When BaAu2 (P6/mmm) is calculated with PBE, the average volume per atom is 29.1 Å3/atom. Measurements on it find a volume of 27.44 Å³/atom (diffraction).
When monoclinic BaRu₂O₇ (C2, monoclinic) is calculated with r2SCAN+rVV10, the average volume per atom is 15.4 Å3/atom.
When Y3Pd4Ga7 (Immm) is calculated with r2SCAN, the average volume per atom is 18.0 Å3/atom.
When orthorhombic BiCl₃ (bismuth trichloride) (Cmcm, orthorhombic) is calculated with r2SCAN+D4, the average volume per atom is 25.4 Å3/atom. In experiments on BiCl3 (Pna21), the volume is 27.58 Å³/atom (diffraction).
We ran r2SCAN+D4 on rhombohedral LaAlGeI₂ (R3m, rhombohedral) and found that its average volume per atom is 33.7 Å3/atom.
When ZrPd2Cd (Fm-3m) is calculated with r2SCAN, the average volume per atom is 17.6 Å3/atom.
We ran r2SCAN+rVV10 on NiBrCl2 (P2/m) and found that its average volume per atom is 24.0 Å3/atom.
When zinc-blende boron monophosphide is calculated with HSE06, the average volume per atom is 11.6 Å3/atom. In the lab, it shows a volume of 11.77 Å³/atom (diffraction).
When rhombohedral Nb₂OsIrSn₂ (R3m, rhombohedral) is calculated with r2SCAN, the average volume per atom is 20.0 Å3/atom.
We ran r2SCAN+rVV10 on tetragonal BaFeN (P4/nmm, tetragonal) and found that its average volume per atom is 19.6 Å3/atom.
When CuBS2 (Pna21) is calculated with r2SCAN, the average volume per atom is 14.1 Å3/atom.
We ran r2SCAN on cubic Ti₃HgN (Pm3̄m, cubic) and found that its average volume per atom is 14.4 Å3/atom.
We ran PBE on tetragonal sodium tetrathiophosphate and found that its average volume per atom is 22.1 Å3/atom. In experiments on Na3PS4 (P-421c), the volume is 21.44 Å³/atom (300 K, diffraction).
When triclinic CuTcF₆ (P1̄, triclinic) is calculated with r2SCAN, the average volume per atom is 12.5 Å3/atom.
We ran r2SCAN+U on La4Fe3O12 (P-1) and found that its average volume per atom is 12.6 Å3/atom.
We ran PBE on cubic PtBe (P2₁3, cubic) and found that its average volume per atom is 12.0 Å3/atom.
When hexagonal BaNb₂O₆ (barium metaniobate) (P6₃/mcm, hexagonal) is calculated with r2SCAN, the average volume per atom is 15.6 Å3/atom. Experiment gives BaNb2O6 (P21/c) a volume of 13.86 Å³/atom (diffraction).
We ran PBE on orthorhombic LaOsIrB₂ (Fdd2, orthorhombic) and found that its average volume per atom is 15.5 Å3/atom.
We ran r2SCAN+rVV10 on cubic NaAu₃HfSe₄ (P4̄3m, cubic) and found that its average volume per atom is 26.2 Å3/atom.
When cubic SrCu₃Mn₄O₁₂ (Im3̄, cubic) is calculated with PBE, the average volume per atom is 9.7 Å3/atom.
When cubic MgCoRh₂ (Fm3̄m, cubic) is calculated with PBE, the average volume per atom is 14.0 Å3/atom.
We ran r2SCAN on Zr6RhPd2 (I4/mcm) and found that its average volume per atom is 20.0 Å3/atom.
When tetragonal Cu₂CdCl₄ (P4̄2m, tetragonal) is calculated with HSE06, the average volume per atom is 24.7 Å3/atom.
When SrCaAl (Pnma) is calculated with r2SCAN, the average volume per atom is 35.0 Å3/atom.